DFT results

Q: What does r²SCAN give for the Nb-Pt compound NbPt (space group P4/nmm)?
A: The volume is 17 Å³/atom.

Task: estimate the r2SCAN+rVV10 result for AlBeCuTe4Zn (space group I-4).
Answer: volume 26 Å³/atom

Q: What does r²SCAN give for BeHgO4Si (space group I-4)?
A: The volume is 12 Å³/atom.

Q: What does r²SCAN give for Ba2In4O3Sc6Y2 (space group I4/mmm)?
A: The volume is 23 Å³/atom.

Task: estimate the r²SCAN result for thallium gallium oxide (TlGaO2) (space group Ima2).
Answer: volume 16 Å³/atom

Experiment gives O6TeY2 (P212121) a volume of 13.08 Å³/atom (293 K, diffraction).
Q: What does r²SCAN give for O6TeY2 (space group P321)?
A: The volume is 14 Å³/atom.

Task: estimate the r²SCAN result for ordered BeTe0.5Se0.5 (space group Pna21).
Answer: volume 20 Å³/atom

As measured, LiGaSe2 (Pna21) has a volume of 22.98 Å³/atom (diffraction).
Q: What does r2SCAN+rVV10 give for LiGaSe2 (space group P-4m2)?
A: The volume is 23 Å³/atom.